DFT results

* WPt3 (space group P63/mmc): AM05 volume per atom 15.0 Å³ per atom
* La$_{2}$InGe (space group Fm$\bar{3}$m, #225): r2SCAN ΔH$_{f}$ -0.62 eV atom⁻¹
* EuAuGe (space group P-6m2): optB86b-vdW+U volume per atom 23.3 Å³ per atom [experiment: EuAuGe (Imm2): volume = 22.27 Å³/atom (diffraction)]
* Cu$_{2}$CdSiSSe$_{3}$ (space group Cm, #8), uniaxial [100] strain of +1.6%: HSE06 unit cell dimension a 8.139 Å, b-axis lattice constant 8.050 Å, lattice parameter c 6.700 Å, density ρ 5.070 g/cc, average nearest-neighbour interatomic distance 2.303 Å, shortest center-to-vertex distance in the Cd coordination polyhedron 2.608 Å
* Cd$_{2}$GeS$_{4}$ (space group I$\bar{4}$2m, #121): r2SCAN0 calculated E$_{gap}$ 4.03 eV
* InScO$_{3}$ (space group R3c, #161): r2SCAN+D3(BJ) calculated E$_{g}$^dir 3.561 eV
* MgAuPd$_{2}$ (space group P4/mmm, #123): rVV10 average DOS within approximately ±0.2 eV of the Fermi level 0.530 states/eV per atom, Fermi-surface average of v$_{F}$ 5.177 10⁵ m/s
* InAsO4 (space group I-4): PBEsol Hill shear modulus 5.91 GPa, Young's modulus (Voigt–Reuss–Hill average) 15.70 GPa, second-order elastic constant C$_{11}$ 34.47 GPa, second-order elastic constant C$_{12}$ 5.41 GPa, second-order elastic constant C$_{13}$ 13.48 GPa